Computed values

* perovskite SrTiO3 with 1 Zr for Ti in 4 formula units, (001) film at -1% biaxial strain, space group P1, pseudocubic axes a ≤ b: LDA (remark: not checked against measurements; for one orientation of the dopants) unit-cell edge length a 3.869 angstrom, unit-cell edge length b 3.869 angstrom, c 3.972 angstrom, cell volume per formula unit 59.46 Å3, mean interoctahedral B–X–B bond angle 167.9 degrees
* Mg/Hf co-doped rocksalt Al₀.₆₇Sc₀.₃₃N with 2.08% Mg and 2.08% Hf on the cation sites, no applied stress, one SQS realization with cell contents Al₃₀Sc₁₆HfMgN₄₈: PBEsol (remark: not checked against measurements) unit-cell edge length a 4.229 angstrom
* fluorite-type PtGa2 (space group Fm-3m): RPBE lattice parameter along the a axis 6.0596 angstrom [measured: a = 5.923 Å (cubic)]
* perovskite cell of 4 SrTiO₃ units with 1 of its strontium atoms replaced by barium, (001) film at -1% biaxial strain, space group Cmm2, pseudocubic axes a ≤ b: LDA (remark: not checked against measurements; for one orientation of the dopants) unit-cell edge length a 3.840 angstrom, unit-cell edge length b 3.840 angstrom, c 3.917 angstrom, cell volume per formula unit 57.78 Å3, mean interoctahedral B–X–B bond angle 174.8 degrees
* wurtzite AlN with Mg on 8.33% of the cation sites and Zr on 8.33% of the cation sites, (0001) film at -1% biaxial strain, one quasi-random Al40Mg4Zr4N48 cell: r2SCAN (remark: not checked against measurements) unit-cell edge length a 3.146 angstrom, lattice parameter c 5.049 angstrom
* B-doped layered hexagonal GaN (16.7% of cation sites, layers held flat), lattice-matched in plane to wurtzite (0001), biaxially strained by +2%, one SQS supercell (Ga₄₀B₈N₄₈): r2SCAN+rVV10 (remark: not checked against measurements) unit-cell edge length a 3.132 angstrom, lattice parameter c 5.115 angstrom
* anatase TiO2 with 1 Al for Ti and 1 F for O in 16 formula units, lowest arrangement found, stress-free, space group Pm, the ideal anatase cell's axes a ≤ b: r2SCAN+rVV10 (remark: not checked against measurements) unit-cell edge length a 3.768 angstrom, unit-cell edge length b 3.771 angstrom, c 9.502 angstrom, cell volume per formula unit 33.75 Å3
* layered hexagonal (held flat) GaN with Sc on 8.33% of the cation sites, clamped to the wurtzite phase's (0001) plane at +1% biaxial strain, one quasi-random Ga44Sc4N48 cell: PBEsol (remark: not checked against measurements) unit-cell edge length a 3.242 angstrom, lattice parameter c 4.921 angstrom
* Pca2₁ HfO₂ with 6.25% Lu on cation sites, compensated by vacancies on 1.56% of O sites, no applied stress, one SQS realization with cell contents Hf₃₀Lu₂O₆₃: PBEsol (remark: not checked against measurements) unit-cell edge length a 5.236 angstrom, cell parameter b 5.028 angstrom, lattice parameter c 5.065 angstrom
* La₄CoCd (space group F4̄3m): r2SCAN lattice parameter along the a axis 14.069 angstrom
* CaGeO₃ perovskite, Pnma, stress-free, axes apc ≤ bpc ≤ cpc: LDA (remark: this method missed its lab check) unit-cell edge length a 3.687 angstrom, unit-cell edge length b 3.696 angstrom, c 3.696 angstrom, cell volume per formula unit 50.36 Å3
* D023 zirconium trialuminide (space group I4/mmm): r2SCAN lattice parameter along the a axis 4.002 angstrom, c 17.224 angstrom [measured: a = 3.999, c = 17.283 Å]
* anatase TiO2, (100) film at -2% biaxial strain, space group Imma, the ideal anatase cell's axes: PBEsol (remark: not checked against measurements) unit-cell edge length a 3.833 angstrom, unit-cell edge length b 3.694 angstrom, c 9.362 angstrom, cell volume per formula unit 33.14 Å3
* LaIr₂B₂C (space group I4/mmm): r2SCAN lattice parameter along the a axis 3.876 angstrom, c 10.483 angstrom
* Mg-doped layered hexagonal ZnO (66.7% of cation sites, layers held flat), lattice-matched in plane to wurtzite (0001), biaxially strained by +1%, one SQS supercell (Mg₃₂Zn₁₆O₄₈): LDA (remark: not checked against measurements) unit-cell edge length a 3.261 angstrom, lattice parameter c 4.408 angstrom
* CaCo₂Si₂ (space group I4/mmm): RPBE lattice parameter along the a axis 3.9273 angstrom, c 10.0031 angstrom [measured: a = 3.916, c = 9.918 Å (X-ray diffraction)]